Simulation summary

When the barium selenide BaSe3 in P-42_1m, tetragonal (+3.6% uniaxial strain along [100]) is calculated with r²SCAN, the c-axis length is 4.260 Å, the density ρ is 5.299 g/cm^3, the avg. NN distance rNN is 2.627 Å, the minimum first-shell distance around Se is 2.383 Å, the largest Se–ligand distance in the first coordination shell is 2.383 Å and the mean transverse strain ε_trans is -1.165 %. In the lab, unstrained BaSe3 (BaS3 type, P-421m) shows a density of 5.52 g/cm³ (X-ray powder diffraction). In the lab, unstrained BaSe3 (P-421m) shows a = 7.28, c = 4.25 Å (powder, Guinier X-ray diffraction).
We ran SevenNet-l3i5 (machine-learned potential) on the calcium tantalum oxide CaTa2O6 in C2/m, monoclinic and found that its minimum optical phonon frequency ω_min at the Γ point (imaginary modes negative) is 104.3 cm-1.
We ran LDA on the silver aluminum selenide AgAlSe2 in P-4m2, tetragonal (remark: doubtful: it includes the strain energy of another functional's geometry) and found that its energy relative to the I-42d phase is 33.09 meV/atom.
When CuAg2C3N3SeS2 in Cm is calculated with BLYP+U+D3(BJ), the me* is 0.54 m_0.
We ran r²SCAN on the barium scandium silver selenide BaScAgSe3 in Cmcm, orthorhombic (on the lattice of BaYAgSe3) (remark: without LO-TO splitting) and found that its highest phonon wavenumber at q = 0 (without LO–TO splitting) is 214 cm-1.
We ran PET-OMat-S (machine-learned potential) on Al5P2AsSb2 in R3m, rhombohedral and found that its K0 is 62 GPa.
When HfTi3O8 in Pm is calculated with PBEsol, the lattice parameter a is 6.031 Å, the lattice constant b is 3.788 Å, the c-axis length is 9.144 Å, the density ρ is 3.578 g/cm^3, the avg. NN distance rNN is 1.853 Å and the lattice angle β of the conventional cell is 90.78 deg.
We ran PBEsol on AlNbO4 in Cmmm (-3% uniaxial strain along [100]) (remark: without LO-TO splitting) and found that its highest phonon wavenumber at q = 0 (without LO–TO splitting) is 887 cm-1.
We ran r²SCAN on the Co-Pd compound CoPd5 in P-62m, hexagonal (+2.25% biaxial strain in the (10-10) plane) (remark: doubtful: the cell isn't fully relaxed) and found that its density of states N(E) averaged over approximately EF ± 0.2 eV is 1.031 states/eV per atom, its spin polarization ratio near the Fermi energy is -63.20 %, its maximum local spin moment is 2.447 μB, its E(ε) − E(0) is 9.015 meV/atom and its half-trace of the in-plane stress tensor (compression negative) is 5.741 GPa.
We ran rMS-RPBEl on Ba3SrSSe3 in Pmmm, orthorhombic and found that its formation energy from the elements is -2.10 eV/atom.
When SnGe2O6 in P-31m, trigonal is calculated with SevenNet-l3i5 (machine-learned potential), the formation energy from the elements is -1.60 eV/atom.
When Nb2Si in I4/mcm is calculated with PBEsol+DMFT, the computed Eg is 0.00 eV.